Ba2CrNbO6 (#225), +1.6% uniaxial strain along [111] by TASK (remark: not the ground state) → maximum site-projected spin moment 2.960 Bohr magnetons
RaMnSeO6 (#149), at 6 GPa by BEEF-vdW → maximum site-projected spin moment 2.672 Bohr magnetons
CuNiV2O7 (#5) by r2SCAN meta-GGA → maximum site-projected spin moment 1.660 Bohr magnetons
MnNb2O6 (P42/mnm) by DFT (PBEsol) → maximum site-projected spin moment 4.005 Bohr magnetons
Ag2CuF4 (#64) by PBEsol+SOC → maximum site-projected spin moment 0.641 Bohr magnetons, largest orbital moment magnitude on any atom 0.065 Bohr magnetons
A-type Eu2O3 (P-3m1) by HSE06 hybrid DFT → maximum site-projected spin moment 5.913 Bohr magnetons
Mg2MnWO6 (#14) by HSE06 hybrid DFT → maximum site-projected spin moment 4.490 Bohr magnetons
CoPtBr6 (#12), spins alternating (110) planes by r2SCAN meta-GGA → maximum site-projected spin moment 2.566 Bohr magnetons
TlTiSe2 (C2/c) by vdW-DF-C09 → maximum site-projected spin moment 0.931 Bohr magnetons
HfTi2VO8 (#21), +1.6% biaxial strain in the (100) plane by r2SCAN meta-GGA → maximum site-projected spin moment 0.942 Bohr magnetons, strain energy per atom 3.754 meV/atom, average in-plane stress (tensile positive) 3.341 GPa
CrSCl (#59) by PBEsol+SOC → maximum site-projected spin moment 2.896 Bohr magnetons, largest orbital moment magnitude on any atom 0.025 Bohr magnetons
C6H18Cr2N12 (#148), +1.6% uniaxial strain along [1-100] by rVV10 → maximum site-projected spin moment 2.666 Bohr magnetons, strain energy per atom 0.178 meV/atom, uniaxial stress (+ tensile, − compressive) 0.414 GPa
Zn2V3MnO8 (#166), -0.75% biaxial strain in the (0001) plane by HSE06 hybrid DFT → maximum site-projected spin moment 4.017 Bohr magnetons
TiVO4 (#109) by HSE06 hybrid DFT → maximum site-projected spin moment 0.993 Bohr magnetons
Fe-langasite Ba3Fe3Si2TaO14, spins 120° order by PBEsol+U → maximum site-projected spin moment 3.693 Bohr magnetons, energy relative to the FM-initialized state -35.54 meV per Fe atom
MnPb4 (#69) by SOGGA (remark: not the ground state) → maximum site-projected spin moment 3.519 Bohr magnetons
V5S8 (#12), +1.5% biaxial strain in the (100) plane, other dimensions held by r2SCAN meta-GGA → maximum site-projected spin moment 1.982 Bohr magnetons, strain energy per atom 4.340 meV/atom, average in-plane stress (tensile positive) 2.681 GPa; vs measured: unstrained V5S8 (C2/m): ordered moment = 1.5 μB (for V, neutron diffraction)
Ti3FeO6 (Cmc21) by LAK (remark: doubtful) → maximum site-projected spin moment 3.394 Bohr magnetons
wolframite-type MnMoO4, -2.25% biaxial strain in the (001) plane, other dimensions held by DFT (PBEsol) → maximum site-projected spin moment 3.991 Bohr magnetons, strain energy per atom 10.38 meV/atom, average in-plane stress (tensile positive) -6.621 GPa
SrCaFe2O4 (I4/mmm) by HSE06 hybrid DFT → maximum site-projected spin moment 3.665 Bohr magnetons
Sr2CuNiO3Se (#129) by HSE06 hybrid DFT → maximum site-projected spin moment 1.258 Bohr magnetons
NpAsS (#129), +1.5% biaxial strain in the (001) plane, other dimensions held by HISS → maximum site-projected spin moment 3.571 Bohr magnetons
Ni9InSn2 (#123) by DFT-LDA (remark: doubtful: the smearing may have much effect on the result) → maximum site-projected spin moment 0.000 Bohr magnetons
Ca3Fe2O5Br2 (#139) by HSE06 hybrid DFT → maximum site-projected spin moment 4.224 Bohr magnetons
BaOsF6 (R-3m), at 5 GPa by r²SCAN+D3(BJ)-ATM (remark: doubtful: the result may have an error that comes from the set-up or the analysis) → maximum site-projected spin moment 1.196 Bohr magnetons
CsCrSb2S7 (C2), spins parallel by DFT (PBEsol) → maximum site-projected spin moment 2.520 Bohr magnetons
Eu2H3Br (#164) by HSE06 hybrid DFT → maximum site-projected spin moment 6.707 Bohr magnetons
CrMoN2 (#8) by HSE06 hybrid DFT → maximum site-projected spin moment 2.957 Bohr magnetons
CrB2 (#65), spins up-up-down-down by MGGAC → maximum site-projected spin moment 2.132 Bohr magnetons; vs measured: CrB2 (hexagonal C32 (AlB2-type), P6/mmm): ordered moment = 0.5 μB (single crystal, for Cr, neutron scattering)
FeSeSN3Cl2 (#2) by vdW-DF → maximum site-projected spin moment 2.663 Bohr magnetons
NaAc2FeO6 (#225) by optB88-vdW (remark: not the ground state) → maximum site-projected spin moment 2.297 Bohr magnetons
NiCrF5 (#15) by TPSS → maximum site-projected spin moment 2.835 Bohr magnetons